First-principles data

Q: What does PET-MAD-S 1.6 (machine-learned potential) give for Au3VTe4 [P-43m]?
A: The mean atomic volume is 30.3 Å^3/atom.

Q: What does DFT (PBEsol) give for InHgAsSe [Cm, No. 8]?
A: The mean atomic volume is 28.5 Å^3/atom.

Q: What does DFT (PBEsol) give for NbSc2Si2 [P4/mbm, No. 127]?
A: The mean atomic volume is 17.4 Å^3/atom.

Task: estimate the r2SCAN+D3(BJ) result for magnesium hexafluorostannate [P312, No. 149].
Answer: mean atomic volume 12.3 Å^3/atom

Q: What does r2SCAN+D3(BJ)-ATM give for TlKCs2F4 [Cm, No. 8]?
A: The electron band mass is 0.81 m₀.

Task: estimate the HSE06 hybrid DFT result for Rh9V2Ti [P-3m1, No. 164].
Answer: calculated band gap 0.00 eV

Task: estimate the r2SCAN meta-GGA result for Ga2Cu2ZrLu [P-6m2, No. 187].
Answer: theoretical density 8.541 g/cm^3, ⟨dNN⟩ 2.594 Å, lattice parameter a 4.214 Å, c lattice constant 6.734 Å and average Lu-site bond length (14 nearest neighbors) 3.094 Å

Q: What does r2SCAN meta-GGA give for SnAg2BaO4 [I222, No. 23] (remark: doubtful: the gap is so narrow that the bands may be crossed or inverted)?
A: The calculated band gap is 0.04 eV.

Task: estimate the r2SCAN meta-GGA result for zinc(II) oxide (+0.5% uniaxial strain along [1-100]).
Answer: wavenumber of the lowest-lying optical phonon at the Brillouin zone centre (negative if imaginary) 92.03 1/cm, directionally averaged lattice thermal conductivity κL at 300 K 49.12 W/m·K, basal-plane (⊥ c) lattice thermal conductivity at T = 300 K 47.59 W/m·K, lattice thermal conductivity parallel to c (300 K) 52.18 W/m·K and mean phonon thermal conductivity κph at 300 K, excluding phonon-isotope scattering 54.56 W/m·K
When unstrained ZnO (P63mc) is measured, the thermal conductivity is 54 W/(m K) (300 K, handbook value) and the thermal conductivity is 54 W/(m K) (single crystal, along c, 300 K). When unstrained ZnO (wurtzite, P63mc) is measured, the thermal conductivity is 60 W/(m K) (in the basal plane).

Task: estimate the r2SCAN+D3(BJ) result for AlSe2 [P-1] (remark: doubtful).
Answer: cell parameter along the b axis 5.450 Å

Task: estimate the r2SCAN meta-GGA result for ordered In0.4Ga0.4Al0.2Sb [I-4m2, No. 119].
Answer: theoretical density 5.305 g/cm^3, ⟨dNN⟩ 2.709 Å, lattice parameter a 4.462 Å, c lattice constant 31.59 Å and average Sb-site bond length (4 nearest neighbors) 2.735 Å

Task: estimate the DFT (PBEsol) result for Li3CoO4 [Cmmm] (on the lattice of Li3IrO4).
Answer: magnetization M 0.25 Bohr magnetons per atom